{"compound": "BaCdMnO₄", "space_group": "Fmm2, #42", "method": "r²SCAN", "highest spin magnetic moment among all atomic sites [μB]": 2.756}
{"compound": "Co₂SbPO₆", "space_group": "Cmcm, #63", "method": "r²SCAN", "remark": "not the ground state", "highest spin magnetic moment among all atomic sites [μB]": 2.704}
{"compound": "Ag₂CuF₄", "space_group": "Cmce, #64", "system": "-0.5% biaxial strain parallel to (001)", "method": "PBEsol+U+D3(BJ)", "highest spin magnetic moment among all atomic sites [μB]": 0.723}
{"compound": "MnNi₁₅", "space_group": "Pm3̄m, #221", "system": "keeping the MnFe₁₅ lattice", "method": "r²SCAN", "remark": "doubtful: a control may not isolate what it is meant to, or may not be quite as described", "highest spin magnetic moment among all atomic sites [μB]": 3.835}
{"compound": "K₂VBr₆", "space_group": "Fm3̄m, #225", "system": "antiferromagnetic order between adjacent (001) planes", "method": "vdW-DF-cx", "highest spin magnetic moment among all atomic sites [μB]": 1.060}
{"compound": "NaCuMnTeSe", "space_group": "P3m1, #156", "method": "PBEsol", "highest spin magnetic moment among all atomic sites [μB]": 3.978}
{"compound": "Mg₂MnN₃", "space_group": "P1̄, #2", "system": "ε = -3% along [001], all other strain components zero", "method": "HSE06", "highest spin magnetic moment among all atomic sites [μB]": 1.655}
{"compound": "VPt₂S₆", "space_group": "P3̄m1, #164", "system": "under 2 GPa", "method": "HSE12s", "highest spin magnetic moment among all atomic sites [μB]": 1.314}
{"compound": "C₁₀H₈Cl₂CuI₂N₂", "space_group": "P1̄, #2", "system": "[100] axis strained uniaxially by +0.5%", "method": "r2SCAN-L", "highest spin magnetic moment among all atomic sites [μB]": 0.540}
{"compound": "La₄Ni₃PtO₁₀", "space_group": "P1̄, #2", "system": "-1% biaxial strain parallel to (001)", "method": "r²SCAN", "highest spin magnetic moment among all atomic sites [μB]": 1.624, "strain energy Es [meV/atom]": 2.342, "mean in-plane normal stress in the tension-positive convention [GPa]": -2.659}
{"compound": "TaMnRhPt", "space_group": "Pmmm", "system": "spins parallel", "method": "LDA", "highest spin magnetic moment among all atomic sites [μB]": 2.093}
{"compound": "W₂MoCrN₄", "space_group": "P6̄2m, #189", "method": "HSE06", "remark": "doubtful", "highest spin magnetic moment among all atomic sites [μB]": 2.438}
{"compound": "copper cobalt tin sulfide", "space_group": "Fmm2, #42", "system": "[010] axis strained uniaxially by -3%", "method": "MS2", "highest spin magnetic moment among all atomic sites [μB]": 2.334, "strain energy Es [meV/atom]": 7.139, "σ_uniaxial (tensile > 0) [GPa]": -2.782}
{"compound": "Ho₂CN₂O₂", "space_group": "P3̄m1, #164", "system": "under 10 GPa", "method": "PBEsol", "highest spin magnetic moment among all atomic sites [μB]": 3.837}
{"compound": "AgNaMnTe₂", "space_group": "F222, #22", "method": "HSE06", "highest spin magnetic moment among all atomic sites [μB]": 4.363}
{"compound": "CoPt2Pd5", "space_group": "I4/mmm", "system": "spins alternating (110) planes", "method": "r²SCAN", "highest spin magnetic moment among all atomic sites [μB]": 2.393}
{"compound": "RbMnPO₄", "space_group": "P2₁, #4", "method": "r²SCAN", "highest spin magnetic moment among all atomic sites [μB]": 4.530, "lab value": "ordered moment 4.21 μB (for Mn, 2 K, neutron powder diffraction)"}
{"compound": "FeSbO4", "space_group": "I41md", "system": "+2.4% biaxial strain in the (001) plane", "method": "PBEsol", "remark": "doubtful: the result may have an error that comes from the set-up or the analysis", "highest spin magnetic moment among all atomic sites [μB]": 3.705}
{"compound": "BeMn₃Te₄", "space_group": "P4̄m2, #115", "method": "r²SCAN", "remark": "not the ground state", "highest spin magnetic moment among all atomic sites [μB]": 4.471}
{"compound": "Rb₃FeO₄", "space_group": "I4/mmm, #139", "method": "r²SCAN", "highest spin magnetic moment among all atomic sites [μB]": 3.061}
{"compound": "C₄H₁₄Cl₂CoN₂O₆", "space_group": "P2₁/c, #14", "method": "r²SCAN", "highest spin magnetic moment among all atomic sites [μB]": 2.645}
{"compound": "HoKSe₂", "space_group": "R3̄m, #166", "system": "keeping the HoTlSe₂ lattice", "method": "AM05+U", "remark": "doubtful: the run may have ended in a false, metastable or unconverged electronic or spin state", "highest spin magnetic moment among all atomic sites [μB]": 3.660}
{"compound": "MnNiV₂O₇", "space_group": "C2, #5", "system": "ε = -4.5% along [001], all other strain components zero", "method": "HSE06", "remark": "not the ground state; doubtful: it relaxed to a cell whose proportions differ from the given one's by over 8%", "highest spin magnetic moment among all atomic sites [μB]": 4.320, "strain energy Es [meV/atom]": 13.24, "σ_uniaxial (tensile > 0) [GPa]": -7.791}
{"compound": "ScCuF6", "space_group": "R-3m", "method": "HSE06", "highest spin magnetic moment among all atomic sites [μB]": 1.209}